PBE+U predicts that pyrochlore gadolinium pyrogermanate has a volume of 11.8 Å³/atom. As measured, Gd2Ge2O7 (P1) has a volume of 13.02 Å³/atom (diffraction). PBE predicts that AlGa<sub>4</sub>PAs<sub>4</sub> in No. 8 has a volume of 23.1 Å³/atom. PBE gives Hf<sub>2</sub>TaNbC<sub>4</sub> in No. 123 a volume of 11.8 Å³/atom. r2SCAN gives HfTiV<sub>4</sub>H<sub>8</sub> in No. 82 a volume of 7.8 Å³/atom. PET-OMat-S (machine-learned potential) gives AuCoIn<sub>2</sub>Sn<sub>6</sub> in No. 5 a volume of 24.4 Å³/atom. PBEsol predicts that TiWRh2 in P4/mmm has a volume of 14.4 Å³/atom. PBEsol predicts that wurtzite lithium bromide in No. 186 (-3% uniaxial deformation along [1-100]) has a volume of 24.3 Å³/atom. As measured, unstrained LiBr (Fm-3m) has a volume of 20.81 Å³/atom (diffraction). EAM (force field) predicts that TiAl (titanium aluminide) in No. 187 has a volume of 17.6 Å³/atom. PBEsol predicts that Na<sub>3</sub>AlP<sub>2</sub> in No. 15 ((001) biaxial strain, ε = -1.5%) (remark: doubtful: it relaxed to a cell whose proportions differ from the given one's by over 8%) has a volume of 21.7 Å³/atom. Measurements on unstrained Na3AlP2 (Ibam) find a volume of 22.63 Å³/atom (diffraction). PBEsol predicts that GdS in Fm-3m (-1.5% biaxial strain in the (11-20) plane) has a volume of 20.6 Å³/atom. PBEsol gives HfV in P-6m2 (at 10 GPa) a volume of 16.6 Å³/atom. PBEsol predicts that PbSn<sub>9</sub> in No. 5 has a volume of 27.3 Å³/atom. LDA predicts that γ-SnF2 in P41212 has a volume of 16.1 Å³/atom. As measured, SnF2 (P212121) has a volume of 18.11 Å³/atom (diffraction). PBE gives hcp indium in No. 194 a volume of 27.8 Å³/atom. In experiments on In (I4/mmm), the volume is 26.14 Å³/atom (diffraction). PBE gives HfSiC<sub>2</sub> in No. 160 (+1% uniaxial deformation along [1-100]) a volume of 13.3 Å³/atom. MACE-MPA-0 (machine-learned potential) predicts that Au2Cl3 in R-3c has a volume of 23.9 Å³/atom. PET-OMat-S (machine-learned potential) predicts that TaNbN<sub>2</sub> in No. 156 has a volume of 13.4 Å³/atom. PBEsol predicts that Ti<sub>4</sub>IrPd<sub>3</sub> in No. 123 has a volume of 15.1 Å³/atom. PBE predicts that tetragonal La2CoO4 in I4/mmm (-1% biaxial strain in the (110) plane) has a volume of 13.3 Å³/atom. Measurements on unstrained La2CoO4 (Cmce) find a volume of 13.50 Å³/atom (diffraction). optB88-vdW gives NbSSe in R3m a volume of 21.5 Å³/atom. MACE-MPA-0+D3(BJ) (machine-learned potential) gives CuAgAl<sub>2</sub>Se<sub>4</sub> in No. 82 ((001) biaxial strain, ε = +2%) a volume of 23.0 Å³/atom. PBEsol predicts that Ta<sub>2</sub>NbSi<sub>6</sub> in No. 21 has a volume of 14.3 Å³/atom. PBEsol gives BaSc<sub>2</sub>SnO<sub>6</sub> in No. 155 (P = 16 GPa) a volume of 12.0 Å³/atom. Tersoff (force field) gives Ge<sub>7</sub>Si<sub>3</sub> in No. 160 (-3% uniaxial deformation along [11-20]) a volume of 21.4 Å³/atom.